Calculated properties

- BaPdO3 (space group P6322): r²SCAN+D3(BJ) lowest optical phonon at the zone centre (negative if imaginary) -66.56 cm⁻¹, mean electronic relative permittivity 4.897, long-wavelength refractive index (mean over directions) 2.213, birefringence (extraordinary less ordinary index) 0.639
- rhombohedral KRb4H5 (space group R-3m): BEEF-vdW lowest optical phonon at the zone centre (negative if imaginary) 32.56 cm⁻¹
- rhombohedral Zr2FeLiO6 (space group R3): WC net moment 0.50 μB/atom
- trigonal W2TiTa3C3 (space group P3m1): PBEsol (remark: without LO-TO splitting) top optical phonon 678 cm-1
- cubic zirconium nitride, (111)-plane biaxial strain: -2.4%: HSE06 calculated band gap 0.00 eV; vs measured: unstrained ZrN (Fm-3m): band gap 0 eV (a metal, no gap)
- cubic VTl2F6 (space group Fm-3m): sX-LDA largest spin moment on one atom 1.079 μB
- ZrIn6 (space group Fm-3m): PBEsol density of states within about 0.2 eV of the Fermi level 0.514 states/eV per atom
- orthorhombic ZnSiN2 (space group Pna21), +1% biaxial strain in the (001) plane: r²SCAN longest distance from Zn to its first shell of neighbours 2.076 Å, strain normal to the (001) plane -0.459 %
- rhombohedral LuFrSe2 (space group R-3m), (10-10)-plane biaxial strain: +0.8%: r²SCAN static permittivity 12.5
- CdGa4Bi4Te (space group R3m), -1.5% biaxial strain in the (11-20) plane: PET-OMat-S+D3(BJ) (machine-learned potential) lowest optical phonon at the zone centre (negative if imaginary) 16.86 cm⁻¹
- monoclinic Rb4SnGe3Sb2Bi2 (space group Cm): PBEsol energy of formation -0.22 eV/atom
- trigonal VTaN (space group P-3m1), keeping the TaNbN lattice: r²SCAN resistivity times mean free path, ρλ (along c) 12.38 10⁻¹⁶ Ω m²